Computed values

| Formula | Symmetry | Method | Volume [Å³/atom] | lab value |
|---|---|---|---|---|
| La3Pt8In | R3m | r²SCAN | 19.6 | - |
| NaLiCd2F6 | R3 | r²SCAN | 13.0 | - |
| Na3Np3HfS8 | R-3m | r²SCAN | 24.8 | - |
| Pd12CuGa3 | P4/mmm | r²SCAN | 14.5 | - |
| C9H8N4 | P4_2/n | r2SCAN+rVV10 | 10.6 | volume 11.15 Å³/atom (130 K, diffraction) |
| Na3Ag3CdBr8 | R-3m | r2SCAN+rVV10 | 26.0 | - |
| Sr2GeSi2 | C2/m | r²SCAN | 25.9 | - |
| CsTl2HgCl5 | I4/mcm | r2SCAN+rVV10 | 29.9 | - |
| CuMnAm2O6 | P21/c | r2SCAN+U | 11.6 | - |
| Zr2Co3Si5 | Ibam | r²SCAN | 13.6 | - |
| Cu2Mn3Sn(PO4)6 | P1 | r2SCAN+U | 12.0 | - |
| Mg2MoO4(SeO3) | P2_1 | r²SCAN | 13.8 | - |
| Mg3Au4Ga4 | Immm | r²SCAN | 18.3 | - |
| Y3GaO | Cmcm | r²SCAN | 21.1 | - |
| Rb2GaBS4 | Fddd | r2SCAN+rVV10 | 25.7 | - |
| K2NaHgCl5 | Cmc2_1 | r2SCAN+rVV10 | 26.8 | - |
| Nb13Ru3 | Amm2 | r²SCAN | 17.1 | - |
| Ca2PdIn8 | P4/mmm | r²SCAN | 24.4 | - |
| Li4(O2)9 | P2_1/c | r²SCAN | 14.1 | - |
| L21 Cu2ZrIn | - | r²SCAN | 16.3 | volume 16.15 Å³/atom (diffraction) |
| Ba2Cr5S10 | P-1 | r²SCAN | 20.2 | - |
| PuH2Cl | R-3m | r2SCAN+rVV10 | 15.3 | - |
| Ti6PtGa5 | Immm | r²SCAN | 15.5 | - |
| V3Ir2Pt | P4/mmm | r²SCAN | 13.8 | - |